Measurements on NaScO2 (R-3m) find a volume of 11.77 Å³/atom (diffraction). vdW-DF gives NaScO2 (space group I41/amd) a cell volume per atom of 12.0 Å3/atom.
rev-vdW-DF2 predicts that Mo4SSe7 (space group Pm) (+2.4% uniaxial strain along [100]) has an electron effective mass of 0.79 m_e.
Measurements on unstrained Nb2O5 (B, C2/c) find a refractive index of 2.64 (at 632.8 nm). DFT-r2SCAN predicts that Nb2O5 (space group Pbam) (+0.5% uniaxial strain along [010]) has a wavenumber of the lowest-lying optical phonon at the Brillouin zone centre (negative if imaginary) of 37.13 1/cm, an average high-frequency dielectric constant of 4.083 and a zero-frequency electronic refractive index (directional average) of 2.021.
DFT-PBE gives orthorhombic Co2Tm5As (space group Amm2) a cell volume per atom of 22.1 Å3/atom.
PBE+D3(BJ) gives hexagonal GaBNSb (space group P-6m2) (keeping the AlBNSb lattice) a bulk modulus of 83 GPa.
EAM (force field) predicts that TaFe2 (space group Fd-3m) (remark: without LO-TO splitting) has a top zone-centre optical mode of 446 1/cm.
DFT (LDA) predicts that hexagonal ScBN2 (space group P-6m2) (remark: doubtful: it relaxed to a cell whose proportions differ from the given one's by over 8%) has an average DOS within approximately ±0.2 eV of the Fermi level of 0.442 states/eV per atom and an average Fermi velocity of 1.797 10⁵ m/s.
PET-MAD-S 1.6 (machine-learned potential) predicts that trigonal GeC5 (space group P3m1) has a cell volume per atom of 7.6 Å3/atom.
DFT-PBE predicts that monoclinic ordered Ge0.3Si0.7 (space group Cm) ((100) biaxial strain, ε = +1%) has an electron effective mass of 0.27 m_e.
SCAN gives trigonal CuPtCo (space group P3m1) (keeping the CoNiCu lattice) an average DOS within approximately ±0.2 eV of the Fermi level of 0.661 states/eV per atom, a spin polarization near EF of -63.13 % and a maximum site-projected spin moment of 1.818 Bohr magnetons.
r²SCAN+D3(BJ)-ATM predicts that triclinic GaScGeSiO7 (space group P1) ((001) biaxial strain, ε = -3%) has an average high-frequency dielectric constant of 3.472 and a zero-frequency electronic refractive index (directional average) of 1.863.
optB88-vdW gives Ag2AuSn (space group F-43m) (remark: doubtful: it includes the strain energy of another functional's geometry) a formation enthalpy of 0.01 eV per atom.
DFT-r2SCAN predicts that HfVS4 (space group P21/c) has a net magnetic moment μ of 0.17 μB per atom.
DFT-PBE gives rhombohedral Al4C2Ge (space group R3m) (under an applied pressure of 6 GPa) (remark: doubtful: the k-mesh, or the interpolation on it, may be too coarse) a density of states at the Fermi level of 0.266 states/eV per atom.
DFT (LDA) gives hexagonal ReMoTe4 (space group P-6m2) an average DOS within approximately ±0.2 eV of the Fermi level of 0.611 states/eV per atom and a maximum site-projected spin moment of 0.000 Bohr magnetons.
DFT-r2SCAN predicts that orthorhombic Te6O11Br2 (space group Cmcm) has a first-shell O bond distance (max.) of 2.046 Å.
In the lab, NiS (NiAs type, P63/mmc) shows a bulk modulus of 156 GPa (diamond-anvil powder XRD). DFT-PBEsol predicts that NiS (space group P42/mmc) has a bulk modulus of 121 GPa.
PET-OMat-S (machine-learned potential) gives tetragonal ordered Ta0.5Nb0.5N (space group P4/mmm) a bulk modulus of 281 GPa.
MACE-MPA-0 (machine-learned potential) gives alpha-BiLi (uniaxial [100] strain of +0.8%) a cell volume per atom of 24.2 Å3/atom.
DFT-PBEsol predicts that trigonal ZnCuO2 (space group P3m1) has a formation enthalpy of -0.92 eV per atom.
DFT-PBE predicts that hexagonal CdAu2Ni2Ge (space group P-6m2) has an average DOS within approximately ±0.2 eV of the Fermi level of 0.622 states/eV per atom.
DFT-PBE gives monoclinic V2CrNbTa2C4 (space group Pm) an average DOS within approximately ±0.2 eV of the Fermi level of 0.595 states/eV per atom, a spin polarization near EF of 4.74 % and a maximum site-projected spin moment of 0.260 Bohr magnetons.
DFT-PBE predicts that monoclinic SnSi5C6 (space group Cm) (uniaxial [001] strain of +0.75%) has a calculated lowest direct bandgap of 2.350 eV.
In the lab, Te (P3221) shows a C44 of 31.8 GPa (single crystal), a Poisson's ratio of 0.33 (hexagonal), a longitudinal speed of sound of 2610 m/s (hexagonal, 293 K), a transverse speed of sound of 1.41 km/s (polycrystal, 98% dense, ultrasonic pulse-echo) and a Debye temperature of 153 K (low-temperature value). DFT-PBEsol predicts that trigonal Te (space group P3_221) has a c44 of 45.78 GPa, a Voigt-Reuss-Hill Poisson ratio ν_VRH of 0.235, a polycrystalline longitudinal sound velocity of 3.206 km/s, a polycrystalline transverse sound velocity of 1.886 km/s and an elastic-constant Debye temperature TD of 196.0 K.